{"compound": "Ba", "space_group": "Im-3m", "method": "PBEsol", "lattice parameter a [Å]": 4.881, "experiment": "a = 5.01 Å (bcc, 298 K)"}
{"compound": "monoclinic InKS2", "space_group": "C2/c", "method": "rev-vdW-DF2", "lattice parameter a [Å]": 11.033, "unit-cell parameter b [Å]": 11.033, "c-axis lattice parameter [Å]": 15.019, "interaxial angle β [deg]": 100.71}
{"compound": "monoclinic NbYbSr2O6", "space_group": "P21/c", "method": "B3LYP", "lattice parameter a [Å]": 5.822, "unit-cell parameter b [Å]": 5.885, "c-axis lattice parameter [Å]": 10.087, "interaxial angle β [deg]": 125.06, "experiment": "a = 5.79, b = 5.817 Å (295 K, neutron powder diffraction, on the paper's own axes)"}
{"compound": "B2 TlCl", "method": "LAK", "lattice parameter a [Å]": 3.916, "experiment": "a = 3.84 Å"}
{"compound": "B33 PtHf", "space_group": "Cmcm", "method": "BEEF-vdW", "lattice parameter a [Å]": 3.387, "unit-cell parameter b [Å]": 10.379, "c-axis lattice parameter [Å]": 4.337}
{"compound": "rutile-type OsO2", "method": "LAK", "lattice parameter a [Å]": 4.558, "c-axis lattice parameter [Å]": 3.232, "experiment": "a = 4.5, c = 3.184 Å"}
{"compound": "zinc-blende CuF", "method": "PBEsol", "lattice parameter a [Å]": 4.760}
{"compound": "scheelite YLiF4", "method": "HSEsol", "lattice parameter a [Å]": 5.129, "c-axis lattice parameter [Å]": 10.628, "experiment": "a = 5.175, c = 10.74 Å (scheelite type)"}
{"compound": "rutile MgF2", "method": "HSE06+D3", "lattice parameter a [Å]": 4.601, "c-axis lattice parameter [Å]": 3.035, "experiment": "a = 4.623, c = 3.052 Å (rutile, single crystal, 298 K, single-crystal X-ray diffraction)"}
{"compound": "monoclinic perovskite MnBiO3", "space_group": "C2/c", "method": "SCAN", "lattice parameter a [Å]": 9.544, "unit-cell parameter b [Å]": 5.591, "c-axis lattice parameter [Å]": 9.845, "interaxial angle β [deg]": 110.69, "experiment": "a = 9.569, b = 5.602, c = 9.879 Å (single crystal, 4.8 K, single-crystal X-ray diffraction, on the paper's own axes)"}
{"compound": "tetragonal Cu3SbSe4", "space_group": "I-42m", "method": "r2SCAN+D4", "lattice parameter a [Å]": 5.640, "c-axis lattice parameter [Å]": 11.236, "experiment": "a = 5.658, c = 11.258 Å (polycrystal, XRD)"}
{"compound": "monoclinic SmK3As2S8", "space_group": "C2/c", "method": "HSE06+D3", "lattice parameter a [Å]": 10.205, "unit-cell parameter b [Å]": 18.292, "c-axis lattice parameter [Å]": 8.636, "interaxial angle β [deg]": 116.26}